1. hexagonal MnCoGe (P63/mmc): BEEF-vdW electronic density of states near the Fermi level (within about 0.4 eV) 0.827 states/eV per atom, spin polarisation of the electronic states near the Fermi level -20.38 %, maximum local spin moment 2.982 μB; vs experiment: ordered moment = 2.4 μB (hexagonal Ni2In-type, for Mn, NMR)
2. tetragonal RuTa₄(100) surface (I4/m, tetragonal), 3.6 Å film: HSE12s electronic density of states near the Fermi level (within about 0.2 eV) 0.703 states/eV per atom
3. rhombohedral Al₃CuNi(112̄0) surface (R3m, rhombohedral), 5.5 Å film: DFT-LDA (remark: doubtful: it includes the strain energy of another functional's geometry) surface energy σ 1.53 J/m2
4. V2Ru (Cmcm), (001) surface, 8.4 Å film: r2SCAN meta-GGA average distance from each atom to its closest neighbor 2.510 Å, film thickness t from the outermost nuclear positions 6.320 Å, separation of the closest pair of atoms 2.433 Å